DFT results

Hg3S2Cl2 (C2/m) was studied in HSE, where its calculated least direct gap equals 3.26 eV. Measurements on Hg3S2Cl2 (Pm-3n) find a band gap of 2.56 eV (powder, 295 K, diffuse reflectance).
Within GGA-PBE, a (221)-oriented cubic argentous oxide surface is found to have a surface energy of 0.49 J/m2.
Within HSE, RbFe2S3 (Cmcm) is found to have a calculated least direct gap of 2.48 eV.
Within r2SCAN+rVV10, CsSbSe2 (#15) is found to have a volume of 39.7 Å³/atom. Measurements on CsSbSe2 (P21/c) find a volume of 35.65 Å³/atom (diffraction).
Within GGA-PBE, KEuGeS4 (#4) is found to have a volume of 27.4 Å³/atom. In the lab, it shows a volume of 25.33 Å³/atom (167 K, diffraction).
Within r2SCAN+U, CaCo3O5 (#63) is found to have a density of 5.31 g/cm³ and an energy above competing phases of 111 meV/atom.
Within r2SCAN+rVV10, Mo2(NH3)3Cl6 (#8) is found to have a magnetic moment of 0.00 μB/atom.
Cs3Ba2SbBr4 (#166) was studied in r²SCAN, where its magnetic moment equals 0.00 μB/atom.